| formula | symmetry | system | experimental value | functional | remark | highest Γ-point phonon frequency [cm^-1] |
|---|---|---|---|---|---|---|
| trigonal tellurium | - | +0.75% equibiaxial strain in (11-20) | unstrained Te (crystalline tellurium, P3121): highest zone-centre phonon 142 cm⁻¹ (Raman scattering) | DFT-LDA | without LO-TO splitting | 124 |
| orthorhombic Rb2NiTe2 | No. 71 | +2% uniaxial deformation along [010] | - | MACE-MPA-0 (machine-learned potential) | without LO-TO splitting | 222 |
| B2 ruthenium aluminide | No. 221 | external pressure of 12 GPa | - | PET-MAD-S 1.6 (machine-learned potential) | without LO-TO splitting | 357 |
| tetragonal Ti2RhCu | No. 123 | - | - | MACE-MPA-0 (machine-learned potential) | without LO-TO splitting | 253 |
| tetragonal In4AsSb3 | No. 115 | external pressure of 3 GPa | - | PET-OMAD-S (machine-learned potential) | without LO-TO splitting | 214 |
| BaTi2HfO6 | P4/mmm | - | - | MACE-MPA-0 (machine-learned potential) | without LO-TO splitting | 777 |
| TiSi2O6 | C2 | - | - | rigid-ion Morse (force field) | without LO-TO splitting | 1033 |
| GaInPSb | Pmm2 | +1% biaxial strain in the (001) plane | - | PET-OMAD-S (machine-learned potential) | without LO-TO splitting | 294 |
| ThPt2 | Fd-3m | - | - | MACE-MPA-0 (machine-learned potential) | without LO-TO splitting | 205 |
| antifluorite Mg2Sn | Fm-3m | - | highest zone-centre phonon 221 cm⁻¹ (antifluorite, ceramic, 300 K, Raman spectroscopy) | PBE+D3(BJ) | without LO-TO splitting | 222 |
| trigonal MgHgZn2S4 | No. 156 | - | - | PET-OMat-S (machine-learned potential) | without LO-TO splitting | 364 |
| hexagonal rubidium chloride | No. 194 | - | RbCl (Fm-3m): highest zone-centre phonon 118 cm⁻¹ (film, far-infrared transmission) | PET-MAD-S 1.6 (machine-learned potential) | without LO-TO splitting | 135 |
| AlRh2 | I4/mmm | - | - | r2SCAN meta-GGA | without LO-TO splitting | 352 |
| orthorhombic In3Ga | No. 65 | external pressure of 4 GPa | - | r2SCAN meta-GGA | without LO-TO splitting | 144 |
| trigonal Bi2TeSe | No. 156 | - | - | PET-OMAD-S+D3(BJ) (machine-learned potential) | without LO-TO splitting | 160 |
| CuPt-ordered InGaSb2 | - | +2% biaxial strain in (0001), no Poisson relaxation | - | DFT-LDA | without LO-TO splitting | 203 |